Computed values

compound	symmetry	case	method	theoretical least direct gap [eV]	experiment
YAlO3	Pnma	-	B3LYP	7.75	-
thio-LISICON Li₄GeS₄	-	structure from r2SCAN relaxation	LAK	3.31	band gap 4.13 eV (orthorhombic)
spinel CdSc₂S₄	-	structure from r2SCAN relaxation	G0W0 from r2SCAN	2.56	optical gap 2.3 eV (spinel, optical absorption)
löllingite-type RuAs₂	-	structure from r2SCAN relaxation	CAM-B3LYP	3.97	-
monoclinic ZnAs₂	-	-	HSE06+D3	0.97	band gap 0.9 eV (298 K)
δ-Y₂S₃	-	structure from r2SCAN relaxation	r2SCANh	2.45	band gap 2.58 eV (monoclinic)
monoclinic Ba₃Ta₂Se₉	P2₁/c	-	HSE06, corrected for spin-orbit coupling	1.87	band gap 1.6 eV (monoclinic Ba3TM2Se9 type, powder, 298 K, UV-vis diffuse reflectance)
orthorhombic Sr(N₃)₂	Fddd	-	HSEsol	4.98	-
hexagonal RbSc(SeO₃)₂	P6₃mc	structure from r2SCAN relaxation	B3LYP	6.23	optical gap 4.9 eV (298 K, UV-vis diffuse reflectance)
AgPd(IO3)3	P-1	-	r2SCAN0	4.57	-
monoclinic CuP₂	P2₁/c	structure from r2SCAN relaxation	LC-ωPBE	6.12	-
orthorhombic Cd₂SnO₄	Pbam	-	r2SCAN+rVV10, corrected for spin-orbit coupling	1.14	-